First-principles data

crystal & space group & system & functional & remark & highest-frequency Γ mode without LO–TO splitting [cm⁻¹] & lab value \\
\hline
IrCrTe & Cmcm & applied [010]–[001] shear of +3.6% & rVV10 & without LO-TO splitting & 323 & - \\
PdScP & F-43m & - & PBEsol & without LO-TO splitting & 265 & - \\
RbNaSeO4 & I-4 & - & PBEsol & without LO-TO splitting & 851 & - \\
BiTaLi2O6 & R3 & - & MACE-MPA-0 (machine-learned potential) & without LO-TO splitting & 736 & - \\
SnInCu & R-3m & - & PET-OMat-S (machine-learned potential) & without LO-TO splitting & 143 & - \\
Ru3Zr2Hf & P4/mmm & -4.5% strain along [001], no Poisson relaxation & MACE-MPA-0 (machine-learned potential) & without LO-TO splitting & 269 & - \\
C15 Cr2Zr & - & - & r2SCAN & without LO-TO splitting & 330 & - \\
NbYO4 & P2/c & -1.2% axial strain in the [100] direction & HSE06 & without LO-TO splitting & 831 & unstrained NbYO4 (M fergusonite (monoclinic), C2/c): highest zone-centre phonon 815 cm⁻¹ (powder, Raman-active modes only, Raman spectroscopy) \\
GaSrP & P3m1 & - & PET-OMAD-S (machine-learned potential) & without LO-TO splitting & 253 & - \\
Pb3SeTe2 & Immm & - & PBEsol & without LO-TO splitting & 118 & - \\
Al3InB2P6 & P3m1 & - & PBEsol & without LO-TO splitting & 701 & - \\
ordered Cd0.25Zn0.75O & R3m & - & Hartree-Fock & without LO-TO splitting & 638 & - \\
PbPd7 & I4/mmm & - & GFN1-xTB (tight binding) & without LO-TO splitting & 181 & - \\
Ir2VTaO8 & Immm & - & PBEsol & without LO-TO splitting & 802 & - \\
ZnBeS2 & I-42d & - & PET-MAD-S 1.6 (machine-learned potential) & without LO-TO splitting & 566 & - \\
ScFrTe2 & P6_3/mmc & - & HSE06 & without LO-TO splitting & 246 & - \\
NiSrSi2 & R3m & - & PBEsol & without LO-TO splitting & 357 & - \\
orthorhombic PbCsBr3 & - & +1.6% axial strain in the [010] direction & PBEsol & without LO-TO splitting & 145 & - \\
SnInNaF6 & P312 & - & SevenNet-0 (machine-learned potential) & without LO-TO splitting & 511 & - \\
chalcopyrite InCuSe2 & - & +0.8% biaxial strain parallel to (110) & PBEsol & without LO-TO splitting & 208 & unstrained InCuSe2 (I-42d): highest zone-centre phonon 212 cm⁻¹ (unpolarised far-infrared reflectivity) \\
OsNb2 & P-3m1 & - & PBEsol & without LO-TO splitting & 253 & - \\
ZrSc4C4 & I4/m & - & PBEsol & without LO-TO splitting & 554 & - \\
SnGa2AuSr & Imm2 & - & SevenNet-l3i5 (machine-learned potential) & without LO-TO splitting & 177 & - \\
PdCu4Sb & F-43m & at 12 GPa & HSE06 & without LO-TO splitting & 367 & - \\
BaCaPI & R3m & - & PET-OMat-S+D3(BJ) (machine-learned potential) & without LO-TO splitting & 240 & - \\
KC2O2 & C2/m & - & PBEsol & without LO-TO splitting & 1798 & - \\
GaZrSe & P4/nmm & - & PBEsol & without LO-TO splitting & 232 & - \\
CdNaPTe4 & I-4 & - & MACE-MPA-0 (machine-learned potential) & without LO-TO splitting & 355 & - \\
PtIr & R-3m & - & PBEsol & without LO-TO splitting & 205 & - \\
AlTa8 & I4/mmm & -1% biaxial strain parallel to (001) & PET-OMAD-S (machine-learned potential) & without LO-TO splitting & 318 & - \\
AlZn2Mo & P4/mmm & applied [100]–[001] shear of +1.5% & HISS & without LO-TO splitting & 340 & - \\
TiZrSn2Bi2 & P4mm & - & PBEsol & without LO-TO splitting & 223 & - \\